Simulation summary

wurtzite InN in P6₃mc (at 0.5 GPa) was studied in HSE06 hybrid DFT, where its calculated direct gap Eg,dir equals 0.582 eV. Experiment gives InN (P63mc) at ambient pressure a band gap of 0.7 eV (approximate).

alpha-quartz SiO2 in P3221 was studied in HSE06+D3(BJ), where its calculated direct gap Eg,dir equals 7.991 eV. Measurements on SiO2 (P42/mnm) find an optical gap of 8.75 eV (single crystal, 290 K, optical absorption threshold).

Within r²SCAN0, wurtzite CuI in P63mc is found to have a calculated direct gap Eg,dir of 3.613 eV. Experiment gives CuI (sphalerite, F-43m) a band gap of 2.95 eV (298 K, direct).

cubic perovskite AlLaO₃ (+1.6% biaxial strain in the (001) plane) was studied in r²SCAN+rVV10, where its calculated direct gap Eg,dir equals 3.877 eV. Experimentally, unstrained AlLaO3 (R-3c) has a band gap of 5.6 eV (single crystal, optical measurement).

Within GGA-PBEsol, GaAlBaO₃F₂ in P6̄2c is found to have a calculated direct gap Eg,dir of 4.048 eV.

ZrO2 in Pca21 was studied in GW (G0W0@PBE), where its calculated direct gap Eg,dir equals 5.499 eV. As measured, ZrO2 (monoclinic, P21/c) has a smallest direct gap of 5.3 eV (electron energy loss spectroscopy).

ZrTiPb₂O₆ in I4mm was studied in HSE06 hybrid DFT, where its calculated direct gap Eg,dir equals 3.810 eV.

Within GGA-PBEsol, BaMgC2O6 in R-3m is found to have a calculated direct gap Eg,dir of 4.111 eV.

Within GW (G0W0@PBE), AlScYN₃ in P3m1 is found to have a calculated direct gap Eg,dir of 2.308 eV.

Within B3LYP, tausonite (TiSrO₃) (+2% uniaxial strain along [001]) is found to have a calculated direct gap Eg,dir of 3.870 eV. Experiment gives unstrained TiSrO3 (cubic perovskite, Pm-3m) a smallest direct gap of 3.75 eV (Γ-Γ).

Sn₂HfBa₃O₉ in P4/mmm (on the lattice of Sr3HfSn2O9) was studied in HSE06@PBE, where its calculated direct gap Eg,dir equals 4.050 eV.

zincblende ZnTe was studied in DFT-LDA, where its calculated direct gap Eg,dir equals 1.289 eV. As measured, ZnTe (F-43m) has a band gap of 2.3 eV (zincblende).

Ge₂SSe in Pmn2₁ (-0.5% biaxial strain in the (010) plane) was studied in PBE0@PBE, where its calculated direct gap Eg,dir equals 2.284 eV. In the lab, unstrained Ge2SSe (alloy, Pnma) shows a smallest direct gap of 1.38 eV (polarised absorption and photoreflectance).

Within PBE+D3(BJ), TaYBr₂Cl₆ in P1 is found to have a calculated direct gap Eg,dir of 1.697 eV.

cubic Y₂O₃ in Ia3̄ was studied in HSE06@PBE, where its calculated direct gap Eg,dir equals 5.823 eV. In the lab, it shows a band gap of 5.6 eV (approximate value).

Within HSE06@PBE, C₅Si in P3̄m1 is found to have a calculated direct gap Eg,dir of 3.934 eV.

1T-SnSe₂ was studied in PBEsol0, where its calculated direct gap Eg,dir equals 2.006 eV. Experiment gives SnSe2 (P-3m1) a smallest direct gap of 1.62 eV (CdI2 type (C6), direct transition, optical absorption).

Within r2SCAN meta-GGA, Sn₂MgCaSrBaO₈ in P3m1 is found to have a calculated direct gap Eg,dir of 2.575 eV.

Within r2SCAN meta-GGA, a sheet of ScSbSeTe2 is found to have a calculated direct gap Eg,dir of 1.382 eV.

Within HSE06@PBE, W2S3Se in P2/m is found to have a calculated direct gap Eg,dir of 1.946 eV.

TiSiC₂ in P6₃mc (on the lattice of HfSiC2) was studied in GW (G0W0@PBEsol), where its calculated direct gap Eg,dir equals 1.769 eV.

CuAg₃I₄ in P4̄3m (+1.6% biaxial strain in the (110) plane) was studied in PBE+D3(BJ), where its calculated direct gap Eg,dir equals 1.051 eV.

GaSrLiP₂ in I4̄m2 (-1% uniaxial strain along [110]) was studied in GW (G0W0@PBE), where its calculated direct gap Eg,dir equals 1.443 eV.

SnCO₄ in Cc was studied in PBE0@PBE, where its calculated direct gap Eg,dir equals 4.982 eV.